DFT results

r²SCANh run on Ag2Zn2TeO6 in C2/m finished: calculated band gap = 1.96 eV
DFT (r2SCAN) run on TlPb(NO2)3 in P1 finished: calculated band gap = 2.27 eV
hybrid DFT (HSE06) run on KTl3Br4 in Pm-3m finished: calculated band gap = 2.67 eV
r²SCAN+D4 run on LiOH in R3m finished: calculated band gap = 5.64 eV
hybrid DFT (HSE06) run on t-Na3PS4 finished: calculated band gap = 3.32 eV [lab value: band gap = 4.05 eV (powder, UV-vis diffuse reflectance)]
r²SCAN+rVV10 run on Na2YBiS4 in C2 finished: calculated band gap = 1.36 eV
hybrid DFT (HSE06) run on CsHgCl3 in P4/mmm finished: calculated band gap = 3.04 eV
GW (G₀W₀@r²SCAN) run on RbBaAlF6 in F-43m, start: r²SCAN finished: calculated band gap = 12.49 eV
hybrid DFT (HSE06) run on Na2BaCdP2 in Pmc21 finished: calculated band gap = 0.89 eV
DFT (r2SCAN) run on GdZr2Ir3Sb3 in Imm2 finished: calculated band gap = 0.00 eV
GW (G₀W₀@r²SCAN) run on NaInSe2 in R-3m finished: calculated band gap = 2.28 eV
hybrid DFT (HSE06) run on Rb3LaI3Br3 in C2/c finished: calculated band gap = 4.57 eV
DFT (r2SCAN) run on K2LaNpO6 in I4/m finished: calculated band gap = 1.40 eV
DFT (PBE) run on Y2Hf4O11 in P-1 finished: calculated band gap = 3.99 eV
hybrid DFT (HSE06) run on RbUO3 in Pm-3m finished: calculated band gap = 3.74 eV
DFT (r2SCAN) run on Yb3BiN in Pm-3m finished: calculated band gap = 0.00 eV
r²SCAN+U run on SrCoO3 in Cmcm finished: calculated band gap = 1.19 eV
r²SCAN+U run on Li2Cr5O7 in P-1 finished: calculated band gap = 0.57 eV
hybrid DFT (HSE06) run on K2Sc2GeTe5 in R3m finished: calculated band gap = 1.40 eV
HSEsol run on Na2Be2AsP in Pmma finished: calculated band gap = 2.00 eV
DD-r²SCANH run on KClO3 phase I finished: calculated band gap = 10.44 eV [lab value: band gap = 8.0 eV (reflection and photoemission yield spectra)]
hybrid DFT (HSE06) run on CsPbCl3 in P-1 finished: calculated band gap = 4.56 eV
DFT (r2SCAN) run on Mg3CrN4 in I-42m finished: calculated band gap = 1.77 eV
DFT (r2SCAN) run on LaNi2B3 in C2/m, nonmagnetic calculation finished: calculated band gap = 0.00 eV